First-principles data

When ZnIn2SiO6 (space group P-6m2) is calculated with DFT-PBE (remark: without LO-TO splitting), the top zone-centre optical mode is 953 1/cm.
When fluorite-type lanthanum dihydride (space group Fm-3m) ([001] axis strained uniaxially by +0.75%) is calculated with DFT-PBEsol (remark: without LO-TO splitting), the top zone-centre optical mode is 962 1/cm.
When cubic titanium disulphide (+2.25% biaxial strain parallel to (001), zero out-of-plane strain) is calculated with PET-OMAD-S+D3(BJ) (machine-learned potential) (remark: without LO-TO splitting), the top zone-centre optical mode is 372 1/cm.
When BAs (space group P63/mmc) (+3% biaxial strain in the (0001) plane, other dimensions held) is calculated with r2SCAN+rVV10 (remark: without LO-TO splitting), the top zone-centre optical mode is 741 1/cm. When unstrained BAs (zinc blende, F-43m) is measured, the highest zone-centre phonon is 698 cm⁻¹ (single crystal, 294 K, Raman spectroscopy).
We ran PET-OMAD-S (machine-learned potential) on Sn2GePb (space group Pm) (remark: without LO-TO splitting) and found that its top zone-centre optical mode is 211 1/cm.
When β-copper monochloride is calculated with GFN1-xTB (tight binding) (remark: without LO-TO splitting), the top zone-centre optical mode is 255 1/cm. Measurements on CuCl (F-43m) find a highest zone-centre phonon of 166 cm⁻¹ (4.2 K, inelastic neutron scattering).
We ran DFT-PBE on barium dicarbide (space group I4/mmm) (constrained to the SrC2 lattice) (remark: without LO-TO splitting) and found that its top zone-centre optical mode is 1914 1/cm. As measured, unstrained BaC2 (I4/mmm) has a highest zone-centre phonon of 1831 cm⁻¹ (powder, Raman).
When ZrSSe (space group C2/m) (uniaxial [010] strain of +1.5%, laterally clamped) is calculated with PBE+D3(BJ) (remark: without LO-TO splitting), the top zone-centre optical mode is 307 1/cm.
We ran DFT-PBE on MgZnO2 (space group R-3m) (remark: without LO-TO splitting) and found that its top zone-centre optical mode is 529 1/cm.
When chalcopyrite zinc germanium diarsenide ([001] axis strained uniaxially by -3%) is calculated with DFT-PBE (remark: without LO-TO splitting), the top zone-centre optical mode is 260 1/cm. As measured, unstrained ZnGeAs2 (I-42d) has a highest zone-centre phonon of 276 cm⁻¹ (room-temperature micro-Raman).
We ran DFT-r2SCAN on rock-salt lanthanum monotelluride (remark: without LO-TO splitting) and found that its top zone-centre optical mode is 148 1/cm.
We ran DFT-PBE on BaHgS2 (space group R-3m) (remark: without LO-TO splitting) and found that its top zone-centre optical mode is 357 1/cm.
When NaZn2Ge2 (space group I4/mmm) (+1% uniaxial strain along [001]) is calculated with DFT-PBEsol (remark: without LO-TO splitting), the top zone-centre optical mode is 246 1/cm.
When CdPbSeTe (space group Pmm2) is calculated with PET-OMat-S+D3(BJ) (machine-learned potential) (remark: without LO-TO splitting), the top zone-centre optical mode is 157 1/cm.
When Li2ScBiS4 (space group C2/m) is calculated with PET-MAD-S 1.6+D3(BJ) (machine-learned potential) (remark: without LO-TO splitting), the top zone-centre optical mode is 325 1/cm.
We ran DFT-PBE on Cs2SnI6 (space group Fm-3m) (remark: without LO-TO splitting) and found that its top zone-centre optical mode is 151 1/cm.
When Zn2SeTe (space group P3m1) is calculated with MACE-MPA-0 (machine-learned potential) (remark: without LO-TO splitting), the top zone-centre optical mode is 190 1/cm.
We ran RPBE on CaMg2Sb2 (space group P-3m1) (remark: without LO-TO splitting) and found that its top zone-centre optical mode is 245 1/cm.
When YLuO3 (space group P3m1) is calculated with DFT-PBE (remark: without LO-TO splitting), the top zone-centre optical mode is 503 1/cm.
When antiperovskite Fe3GaC is calculated with DFT-PBE (remark: without LO-TO splitting), the top zone-centre optical mode is 637 1/cm.
We ran DFT (LDA) on germanium(II) sulfide (space group R3m) (-3% biaxial strain parallel to (0001), zero out-of-plane strain) (remark: without LO-TO splitting) and found that its top zone-centre optical mode is 111 1/cm.
We ran GFN1-xTB (tight binding) on Ga5PAs3Sb (space group R3m) (remark: without LO-TO splitting) and found that its top zone-centre optical mode is 297 1/cm.
When tetragonal zirconium(IV) oxide ((001)-plane biaxial strain: +1.2%) is calculated with rigid-ion Morse (force field) (remark: doubtful; without LO-TO splitting), the top zone-centre optical mode is 720 1/cm. Experimentally, unstrained ZrO2 (tetragonal, P42/nmc) has a highest zone-centre phonon of 648 cm⁻¹ (powder, Raman spectroscopy).
We ran DFT-PBEsol on BaSrTi2O6 (space group Amm2) (-4.5% uniaxial strain along [001], other dimensions held) (remark: without LO-TO splitting) and found that its top zone-centre optical mode is 733 1/cm.